Computed values

* tetragonal As4 Ir3 Rh1 Sr2 (P-4m2): r²SCAN intraband plasma frequency 3.56 eV, square root of the mean-square Fermi velocity 4.67 ×10⁵ m/s, ρλ 19.5 ×10⁻¹⁶ Ω m², lowest Drude plasma frequency 1.40 eV, Drude plasma energy (maximum over directions) 4.24 eV, electrical resistivity times electron mean free path (ρ·λ) for transport along the best axis 13.7 ×10⁻¹⁶ Ω m²
* rhombohedral Ac3 K4 O8 Y1 (R-3m): r²SCAN average Bader volume of K 20.3 Å3, average Bader volume of Y 13.6 Å3, average Bader volume of Ac 22.4 Å3, average Bader volume of O 17.9 Å3
* hexagonal Au1 Ba1 Pd1 (P-6m2): r²SCAN bulk modulus B 56 GPa
* rhombohedral Al4 Co2 Ni1 Pd1 (R-3m): r²SCAN Al 3p electron count per atom (filled states) 2.4, DOS-weighted average of E − EF over occupied Al 3p states -4.44 eV
* NdIr2Si2 (P4/nmm), 193Ir Mössbauer spectrum: r²SCAN site-averaged isomer shift δIS (rel. to Ir metal) 0.62 mm/s
* tetragonal Cu2 Fe1 Ga1 (P4/mmm): r²SCAN electronic density of states at the Fermi level N(EF) 0.50 per eV per atom
* monoclinic Ac2 S6 Tl3 Y1 (C2/m): r2SCAN+rVV10 Y–S nearest-neighbor distance 2.77 Å, Ac–S nearest-neighbor distance 2.97 Å, Tl–S nearest-neighbor distance 3.19 Å
* tetragonal Ba9 In4 N1 (I4/m): r²SCAN magnetization M 0.0 μB per atom
* monoclinic Ac1 Cs1 O3 Zn1 (P21/m): r2SCAN shifted to the HSE06 gap refractive index n for 589 nm light polarised at 31° to the c axis 1.78, n(589 nm) at 45° from the a axis 1.87, index of refraction along b at a wavelength of 589 nm 1.87
* triclinic C5H9BrI5N5O (P-1): r2SCAN+rVV10 ⟨q_Bader⟩(C) 1.03 e, ⟨q_Bader⟩(H) 0.48 e, ⟨q_Bader⟩(O) -1.24 e, ⟨q_Bader⟩(N) -1.34 e, ⟨q_Bader⟩(I) -0.16 e, ⟨q_Bader⟩(Br) -0.72 e
* rhombohedral O3 Sr1 Zr1 (R-3): r²SCAN main component Vzz of the EFG tensor at Sr 1.04 ×10²¹ V/m², ηQ(Sr) 0.00, unsigned quadrupole coupling constant (QCC) of Sr 7.64 MHz, highest ν_NQR(Sr) 1.27 MHz, main component Vzz of the EFG tensor at Zr 2.11 ×10²¹ V/m², ηQ(Zr) 0.00; vs experiment: O3 Sr1 Zr1 (Pnma): field gradient asymmetry = 0.62 (for Sr, by nuclear magnetic resonance), quadrupole coupling = 31.2 MHz (for Sr, for ⁸⁷Sr, by nuclear magnetic resonance)
* monoclinic Ge3 Se4 Sn1 (Pm): r2SCAN+rVV10 average electron effective mass 0.45 m_0